Computed values

| Formula | Space group | System | experiment | Theory | Remark | Calculated minimum direct band gap [eV] |
|---|---|---|---|---|---|---|
| 6H-silicon carbide | P6₃mc | P63mc starting geometry (form 2) | SiC (3C, F-43m): smallest direct gap = 6.0 eV (298 K) | mBJ | - | 4.111 |
| trigonal Ga₅Al₃Se₈ | P3m1 | - | - | PBE+D3 | - | 1.189 |
| orthorhombic GeTiO₃ | Amm2 | - | - | HSEsol | - | 3.465 |
| TiSi3C4 | P3m1 | - | - | r²SCAN | - | 1.301 |
| tetragonal bismuth oxide iodide | - | - | smallest direct gap = 1.94 eV (298 K, optical absorption) | HSE06@PBE | - | 2.548 |
| beta-quartz silica | - | - | SiO2 (P42/mnm): optical gap = 8.75 eV (single crystal, 290 K, optical absorption threshold) | HSE06@PBE | - | 7.644 |
| rhombohedral ScGaBi₂O₆ | R3 | under uniaxial strain of +1.6% in the [112̄0] direction, other dimensions fixed | - | GGA-PBE | - | 3.159 |
| NaCl-type ytterbium monoselenide | - | +2% isotropic strain within the (001) plane | - | HSE | 4f levels left out | 3.643 |
| rhombohedral Cd₂SSe | R3m | (0001) plane strained biaxially by +3%, remaining dimensions unchanged | - | HSE06@PBE | - | 1.446 |
| monoclinic Mg₃ZnCd₂S₃Se₃ | Cm | -1.5% uniaxial deformation along [010] | - | HSE06@PBE | - | 2.616 |
| rhombohedral Zr₄Pt₃NiGe₄ | R3m | - | - | GGA-PBEsol | - | 1.273 |
| tetragonal magnesium tantalate (MgTa₂O₆) | P4₂/mnm | +1.2% uniaxial deformation along [001] | MgTa2O6 (P42/mnm): optical gap = 4.28 eV (at an unstated temperature, from the absorption edge in transmission, on a single crystal) | HSE06@PBE | - | 4.818 |
| rhombohedral In₂GaAlP₄ | R3m | - | - | GGA-PBEsol | - | 0.811 |
| corundum-type rhodium(III) oxide | - | +1% isotropic strain within the (101̄0) plane | unstrained Rh2O3 (III, Pbca): band gap = 1.2 eV | GGA-PBE | - | 0.855 |
| cubic CdZn₃S₄ | P4̄3m | - | Cd0.25Zn0.75S (alloy, P63mc): band gap = 3.2 eV (film, optical absorption) | r2SCAN0 | - | 4.043 |
| cubic Sr₃CdF₈ | Pm3̄m | - | - | GGA-PBEsol | - | 4.710 |